Calculated properties

BaCa3SiN4 [I41/a, #88], temperature: 300
functional: Boltzmann equation in PET-MAD, on a structure that the potential relaxed and DFT didn't
isotropic average of the lattice thermal conductivity κl at 300 K from MLP-based BTE calculations: 1.24 W/m-K
largest eigenvalue of the κl tensor at 300 K (MLIP + BTE): 1.37 W/m-K
lowest principal lattice thermal conductivity (LTC) at 300 K from a phonon BTE calculation with a machine learning potential (MLP): 1.18 W/m-K
lattice thermal conductivity anisotropy ratio κ_max/κ_min at 300 K (BTE, machine-learned potential): 1.16
average isotopically pure lattice thermal conductivity at 300 K (BTE, machine-learning potential): 1.24 W/m-K
average phonon linewidth-to-frequency ratio at 300 K from the Boltzmann transport equation with a machine-learned interatomic potential: 2.47 %

InSb4Te7 [P-3m1, #164], (0001)-oriented surface
functional: r2SCAN+rVV10
surface energy per unit area: 0.17 J/m²

spinel cadmium thioaluminate [Fd-3m, #227]
functional: DFT (r2SCAN)
r2SCAN-BTE phonon thermal conductivity at 300 K, maximised over all directions: 7.29 W/m-K

Y2Ir3Si [R-3m, #166]
functional: DFT (r2SCAN)
electrical resistivity at 300 K: 34.5 μΩ·cm

Hf2CoIn [P4/mmm, #123]
functional: DFT (r2SCAN)
computed bandgap: 0.00 eV

Ti2NbBi [P42/mmc, #131], wavelength: 633, thickness: 10
functional: DFT-PBEsol
b* color value (+ yellow, − blue): 0.0
chroma C*: 3
flat-surface absorptance averaged over the solar spectrum: 41 %
daylight transmittance at a film thickness of 10 nm: 22 %
hyperbolic bandwidth: 0.00 eV
polarization contrast in reflectance at 633 nm: 7 points

Zn3TeSe2 [Cc]
functional: r2SCAN with spin-orbit coupling
spin-orbit split-off energy ΔSO (r2SCAN): 0.559 eV
VBM spin splitting (r2SCAN): 0.000 meV
linear-in-k spin-splitting parameter of the valence band edge from r²SCAN: 0.04 eV Å
r2SCAN Rashba fraction of the VBM spin texture: 0.00 %
r²SCAN spin-splitting energy ΔE at the CBM: 0.000 meV

Fe3Ir5 [Cmmm, #65]
functional: DFT (r2SCAN)
magnetic moment per atom: 0.00 μB per atom

Sc4SiS2 [R-3m, #166]
functional: DFT (r2SCAN)
mass density: 3.23 g/cm3
energy above the lowest-energy combination of other phases: 164 meV atom⁻¹
E_coh: 5.17 eV/atom
DOS at EF: 0.43 per eV per atom

Os7B3 [P63mc]
functional: the Boltzmann equation for a metal (on r2SCAN's electron-phonon coupling, with PBEsol's spin-orbit correction)
r2SCAN electron mean free path at 300 K, including any spin-orbit correction: 1.3 nm
electron-phonon resistivity ρe-ph at T = 300 K: 166.96 μΩ·cm
r2SCAN square-wire resistivity ρ (w = 8 nm, T = 300 K, any SOC correction included): 127.1 μΩ·cm
Drude momentum relaxation time of electrons at 300 K in r2SCAN, with any spin-orbit coupling correction included: 4.1 fs
r2SCAN electrical resistivity anisotropy ratio (max/min, including any SOC correction): 1.83
phonon-limited resistivity at 300 K along the most conductive direction (r2SCAN, with any spin-orbit correction): 116.41 μΩ·cm

Cu2MgSiSeS3 [Pmn21]
functional: hybrid DFT (HSE06)
computed minimum vertical gap between the valence and conduction bands: 2.76 eV
computed Eg^SOC: 2.72 eV
mass density: 3.73 g/cm3
energy above the lowest-energy combination of other phases: 4 meV atom⁻¹

Cu2Ga2Te3Se [C2]
functional: DFT (r2SCAN)
volume per atom: 25.9 Å³/atom

TlAgHgSe3 [Cm, #8], (20-1)-oriented surface
functional: r2SCAN+rVV10
surface energy per unit area: 0.36 J/m²

Sr2VO4 [Fd-3m, #227]
functional: HSE06 with independent particles
ion-clamped IPA dielectric constant computed on HSE06 bands: 3.55
linear absorption coefficient at a wavelength of 193 nm from HSE06 hybrid-functional bands: 33.18 per μm
measured: Sr2VO4 (I4/mmm): electronic permittivity = 5.83 (polycrystal, 280 K, Lorentz fit to infrared reflectivity)

InSn3Te4 [P4/mmm, #123]
functional: r2SCAN+rVV10
volume per atom: 31.2 Å³/atom

Ag2CdSiTeS3 [Cm, #8]
functional: PBEsol, with the gap widened to HSE06's
high-frequency dielectric constant with the band gap corrected to the HSE06 value: 6.4
static dielectric constant ε0 with a scissor correction to the HSE06 gap: 10.1

ordered Mg0.75Cd0.25Se [Pmn21, #31]
functional: G0W0@r2SCAN (with r2SCAN's spin-orbit coupling added)
computed direct QP gap (G₀W₀+SOC): 3.71 eV
smallest vertical gap minus band gap by single-shot GW including spin-orbit effects: 0.00 eV

Na3InO3 [P21/c, #14]
functional: DFT (r2SCAN)
low-frequency dielectric constant: 8.2

SbTe5 [P2/m, #10]
functional: r2SCAN+rVV10
volume per atom: 31.7 Å³/atom

Cu6TiO8 [I422, #97], element: Ti
functional: harmonic phonons (r2SCAN+U, with PBEsol+U's Born charges)
square root of the one-axis MSD of titanium atoms at 0 K calculated with r²SCAN+U: 0.0436 Å
square root of the one-axis MSD of titanium atoms at 298 K calculated with r²SCAN+U: 0.079 Å

La9Pb3C2 [P-3m1, #164]
functional: DFT (r2SCAN)
formation enthalpy: -0.56 eV/atom

YZr2N3 [P-3m1], spin-orbit: if heavy
functional: isotropic Eliashberg theory in r2SCAN
isotropic Eliashberg Tc: 6.1 K

half-Heusler ScAuSn
functional: r2SCAN+rVV10
formation enthalpy: -0.86 eV/atom

ZrFeIr [Imma, #74]
functional: DFT (r2SCAN)
largest local moment: 2.79 μ_B
saturation magnetisation μ_0M_s: 0.00 T
spin polarization ratio at the Fermi energy (absolute value): 0.00 %
energy of the lowest non-ferromagnetic order relative to the ferromagnetic state: -10 meV per magnetic atom

Sc6Fe2Hg [Immm, #71], (100)-oriented surface
functional: DFT (r2SCAN)
WF: 2.90 eV

Rb2VF5 [P4/mmm]
functional: DFT (r2SCAN)
volume per atom: 19.1 Å³/atom

Ti3NbIn2C2 [P3m1], (10-11) surface
functional: DFT-PBEsol
surface energy per unit area: 2.18 J/m²

Tl2SiSe3 [P-1, #2]
functional: perturbation theory (r2SCAN)
ε∞ (AMSET input): 7.5

In2SnBi2 [C2/m, #12]
functional: r2SCAN+rVV10
current spin polarisation (positive for majority spin): 0.00 %
root-mean-square band velocity at EF: 12.16 10⁵ m/s
lowest intraband plasma frequency over all polarization directions: 7.72 eV
ρλ: 9.9 10⁻¹⁶ Ω m²
ρλ figure of merit along the optimum axis: 9.6 10⁻¹⁶ Ω m²
product of bulk resistivity and mean free path along the least favourable axis: 10.4 10⁻¹⁶ Ω m²

Sr4Ag3Mn2O4S4 [Ibam], (010) surface
functional: DFT (r2SCAN)
surface energy per unit area: 0.84 J/m²

Ca30FeVO32 [P4/mmm, #123]
functional: r2SCAN+U
mass density: 3.49 g/cm3
energy above the lowest-energy combination of other phases: 27 meV atom⁻¹

cubic iron germanide
functional: r2SCAN, for the best-conducting or the mean polarisation
ħω_p of the lowest plasmon (most conductive polarisation or polarisation average): 19.40 eV